Calculated properties

compound & space group & system & theory & remark & result & measured \\
\hline
KCuS & P6$_3$/mmc & - & LMBJ & - & effective mass of electrons 0.31 m₀ & - \\
zinc-blende SiGe & F-43m & +3% shear strain between [001] and [110] & vdW-DF-cx & - & strain energy per atom 4.160 meV/atom; shear stress 2.035 GPa & - \\
LiTiPdAl & F$\bar{4}$3m & - & r2SCAN & - & volume 14.4 A^3/atom & - \\
WMoVCrC2 & P4mm & - & HSEsol & - & lowest q = 0 optical phonon frequency ν$_{opt}$ (minus sign if imaginary) 131.3 cm^-1 & - \\
SbAs3O2S4 & Cm & - & HSE06+D3(BJ) & doubtful & effective mass of electrons 0.55 m₀ & - \\
rhombohedral lanthanum ferrite & R$\bar{3}$c & (0001) in-plane biaxial strain of +1.2% & r2SCAN+rVV10 & - & volume 12.3 A^3/atom & unstrained LaFeO3 (Pnma): volume 12.14 Å³/atom (275 K, diffraction) \\
BaNiF6 & R-3m & - & r2SCAN & - & volume 13.5 A^3/atom & - \\
BaMg$_2$Ge$_2$ & I4/mmm & using the BaMg$_2$Au$_2$ cell parameters & r2SCAN & - & ρλ figure of merit for c-axis transport 25.29 10⁻¹⁶ Ω m² & - \\